Simulation summary

Task: estimate the HSE06 result for LiLaTiO4 [I4mm].
Answer: net magnetic moment 0.00 μB/atom

Q: What does GGA-PBE give for MgMnO3 [Pnma]?
A: The net magnetic moment is 0.00 μB/atom.

Task: estimate the LDA result for bismuth tetroxide [C2/c].
Answer: density 9.67 g/cm³

Q: What does GGA-PBE give for TiPt [I41/amd]?
A: The volume is 15.6 Å³/atom.
In experiments on TiPt (Pm-3m), the volume is 16.26 Å³/atom (diffraction).

Q: What does GGA-PBE give for Heusler Fe2VAl?
A: The calculated band gap is 0.00 eV.

Task: estimate the r2SCAN+U result for Ba3Mn2O5 [C2/m].
Answer: calculated least direct gap 2.22 eV

Q: What does HSE06 give for K4NiGe4 [I-4]?
A: The calculated band gap is 0.38 eV.

Task: estimate the PBE+U result for Cu2Mn3O8 [C2/m].
Answer: volume 10.6 Å³/atom
When Cu2Mn3O8 (C2/m) is measured, the volume is 10.04 Å³/atom (diffraction).

Task: estimate the r²SCAN result for Sc3AsS3 [Pc].
Answer: formation energy -1.99 eV/atom

Task: estimate the r2SCAN+rVV10 result for RbMnFeS3 [C2221].
Answer: volume 23.9 Å³/atom

Task: estimate the r2SCANh result for lithium metaarsenate [Pnna].
Answer: net magnetic moment 0.00 μB/atom

Q: What does r²SCAN give for LiTcO4 [Cmcm]?
A: The volume is 13.1 Å³/atom.